DFT results

Al₂Cu₄Ni (space group R3̄m, no. 166) (+1.6% [112̄0] uniaxial strain) was studied in EAM (force field), where its volume per atom equals 13.2 Å³ per atom. Sr6SnO8 (space group Fm-3m) was studied in rigid-ion Morse (force field), where its volume per atom equals 17.6 Å³ per atom. 6H hexagonal perovskite Ta₂SrBa₃O₉ (at 6 GPa) was studied in HSE06, where its volume per atom equals 15.6 Å³ per atom. As measured, Ta2SrBa3O9 (P63/m) at ambient pressure has a volume of 16.35 Å³/atom (diffraction). GaZr₃ (space group Pm3̄m, no. 221) was studied in r²SCAN, where its volume per atom equals 20.5 Å³ per atom.